First-principles data

Formula  Space group  Case  Theory  Remark  Result  experiment
Nb2PdS3Se3  -  neutral vacancy on the selenium sublattice (site 1 of 3) in a sheet, 27-site supercell  GGA-PBEsol  -  N(E) within ~0.4 eV of E_F 0.325 states/eV per atom  -
WSe2  -  sheet  optB88-vdW  -  calculated VBM–CBM gap 1.53 eV  -
AlAs2In3PSb  Amm2, #38  -  r²SCAN  -  formation enthalpy -0.11 eV atom⁻¹  -
hexagonal Li3P  P63/mmc, #194  -  HSE  -  calculated VBM–CBM gap 1.34 eV  -
BPt2  P63/mmc, #194  -  GGA-PBE  -  N(E) within ~0.4 eV of E_F 0.515 states/eV per atom  -
HfO4Zr  -  (010) surface slab, film thickness ca. 7 Å, Miller indices {100} in the underlying tetragonal lattice, Se substitution at the outermost O positions  HSE  doubtful: the step to a band edge, which was taken from another method's bands, may not hold here  CBM depth below vacuum 4.11 eV  -
CoNiSi4 (11-20) surface  R-3m, #166  t_film = 3.8 Å  rev-vdW-DF2  doubtful: it includes the strain energy of another functional's geometry  surface formation energy 1.67 J/m2  -
GeO4Si (110) surface  C2221, #20  t_film = 5.0 Å  GGA-PBEsol  -  CBM depth below vacuum 4.15 eV  -
half-Heusler CoSbTi  F-43m, #216  neutral fluorine interstitial, 24-atom cell, μ_i = μ_i(pure element)  r²SCAN  -  E_f 0.62 eV  -
NbS8W3  Pmm2, #25  bromine incorporated on the sulfur sublattice (site 3 of 4), 1/16 substitution  PBE+D3(BJ)  doubtful  N(E) within ~0.4 eV of E_F 0.144 states/eV per atom  -
GeO4Sn  Cmmm, #65  -  SevenNet-l3i5 (machine-learned potential)  -  atomic volume 11.2 A^3/atom  -
TiIrSi  Pnma  neutral Si-on-Ir antisite, 24-atom cell  GGA-PBE  doubtful: the average over energy may be far from the value at the Fermi level itself, and can even change the other way  N(E) within ~0.4 eV of E_F 0.583 states/eV per atom  -
NbS4Sb  P2/m, #10  free-standing 2D crystal, 3-layer slab  PBE+D3(BJ)  -  nearest-neighbor distance averaged over all atoms 2.481 Å; vertical distance between the top and bottom atoms 14.11 Å; average interlayer spacing 5.578 Å  -
GaNaO6Si2  C2/c, #15  -  MACE-MPA-0 (machine-learned potential)  -  atomic volume 10.9 A^3/atom  volume = 10.41 Å³/atom (190 K, diffraction)
WSSe  Cm  -  LDA  -  calculated VBM–CBM gap 0.77 eV  WSSe (P3m1): optical gap = 1.9 eV (film, 1 layer, 0 K, photoluminescence)
As2BaGa2 (010) surface  P21/c, #14  t_film = 15.2 Å  PBE0@PBE  -  calculated E_g^dir 1.886 eV  -
MoTe4W  P-6m2, #187  neutral vacancy on the molybdenum sublattice, 24-atom cell, μ_i = μ_i(pure element)  rev-vdW-DF2  doubtful  E_f 2.94 eV  -
C5Hf8  R-3m, #166  -  GGA-PBE  -  N(E) within ~0.4 eV of E_F 0.403 states/eV per atom  -
AlGa4P4Sb  Cm  -  GGA-PBEsol  doubtful: it includes the strain energy of another functional's geometry  formation enthalpy -0.34 eV atom⁻¹  -
GeSi (11-20) surface  P-3m1, #164  5.9 Å slab, dangling bonds saturated with H  HSE  -  calculated E_g^dir 3.001 eV  -
Au7CsRb3Sn2  R3m, #160  -  GGA-PBEsol  -  atomic volume 30.0 A^3/atom  -
Al2CoCu  P4/mmm, #123  -  GGA-PBEsol  -  cell parameter a 2.853 Å; c 5.926 Å; ρ 6.075 g/cm^3; nearest-neighbor distance averaged over all atoms 2.477 Å; separation of the closest pair of atoms 2.450 Å  -
MoC  P63/mmc  (10-10) surface, 5.0 Å film  GGA-PBEsol  -  surface formation energy 2.65 J/m2  -
trirutile MgO6Sb2 (100) surface  -  t_film = 9.5 Å  MS2  -  CBM depth below vacuum 6.27 eV  -